First-principles data

α-gallium(III) oxide by PBE → static dielectric constant ε_0 16.2; vs lab value: Ga2O3 (alpha, corundum, R-3c): static permittivity = 12.14 (film, in the basal plane, 300 K, infrared ellipsometry with LST relation)
tetragonal YOCl [P4/nmm], +2.25% shear strain between [001] and [100] by r2SCAN → static dielectric constant ε_0 16.2
AlGaN2 [P3m1, No. 156], +0.5% biaxial strain in the (0001) plane by PBEsol → static dielectric constant ε_0 9.5
lithium fluoride [F-43m, No. 216] by PBE → static dielectric constant ε_0 4.5; vs lab value: LiF (Fm-3m): static permittivity = 9.2 (bulk value)
smithsonite (zinc carbonate), at 10 GPa by PBEsol → static dielectric constant ε_0 9.2; vs lab value: ZnCO3 (R-3c) at ambient pressure: static permittivity = 9.58 (powder, coaxial line at 900 MHz)
CdZnSSe [Pmc21] by PBEsol (remark: doubtful) → static dielectric constant ε_0 10.1
SnHfO4 [Cmmm, No. 65], +1.6% biaxial strain in the (100) plane by PBE → static dielectric constant ε_0 20.0
KO3Br [R3m, No. 160], +0.8% uniaxial strain along [1-100] by PBE → static dielectric constant ε_0 6.8; vs lab value: unstrained KO3Br (R3m): static permittivity = 7.3 (298 K, at 2 MHz)
GaAl2PAs2 [P3m1], +1% uniaxial strain along [0001], other dimensions held by PBEsol (remark: doubtful) → static dielectric constant ε_0 12.5
B4N3P [Cm, No. 8], +0.75% biaxial strain in the (001) plane by PBEsol → static dielectric constant ε_0 8.9
rock-salt NaBr [Fm-3m] by PBEsol → static dielectric constant ε_0 6.5; vs lab value: static permittivity = 6.44 (298 K, at 1.6 kHz)
NaNO2 [Imm2], -1% uniaxial strain along [010] by PBE → static dielectric constant ε_0 5.1; vs lab value: unstrained NaNO2 (Imm2): static permittivity = 8 (298 K, at 1 kHz)
GaAl3S6 [R3], -0.8% biaxial strain in the (0001) plane by PBE → static dielectric constant ε_0 18.2
Be4SeS3 [P-43m, No. 215] by r2SCAN → static dielectric constant ε_0 7.2
anatase hafnia, +3.6% shear strain between [110] and [001] by PBEsol → static dielectric constant ε_0 12.8; vs lab value: unstrained HfO2 (phase not stated): static permittivity = 25 (bulk value)
MoWSe2Te2 [P-6m2, No. 187], -1.5% biaxial strain in the (0001) plane by PBE+D3(BJ) (remark: doubtful) → static dielectric constant ε_0 17.8
w-boron nitride [P63mc, No. 186] by r2SCAN+D4 → static dielectric constant ε_0 6.8; vs lab value: BN (hexagonal, P63/mmc): static permittivity = 4.08 (ceramic, 298 K, at 1 MHz)
SiGeO4 [Cmmm] by PBEsol → static dielectric constant ε_0 12.2
InScN2 [P3m1], at 6 GPa by PBEsol → static dielectric constant ε_0 12.7
TaSbO5 [Pm, No. 6] by LDA → static dielectric constant ε_0 22.6
wurtzite zinc selenide [P63mc, No. 186], -0.75% biaxial strain in the (0001) plane by PBEsol (remark: doubtful) → static dielectric constant ε_0 9.9; vs lab value: unstrained ZnSe (F-43m): static permittivity = 9.1 (clamped)
hexagonal germania by PBE → static dielectric constant ε_0 6.4; vs lab value: GeO2 (phase not stated): static permittivity = 7.44 (in the basal plane, 298 K, infrared)
NaLi2As [Fm-3m, No. 225] by PBE → static dielectric constant ε_0 17.4
GaCu2ScO4 [C2/m, No. 12] by PBEsol → static dielectric constant ε_0 12.7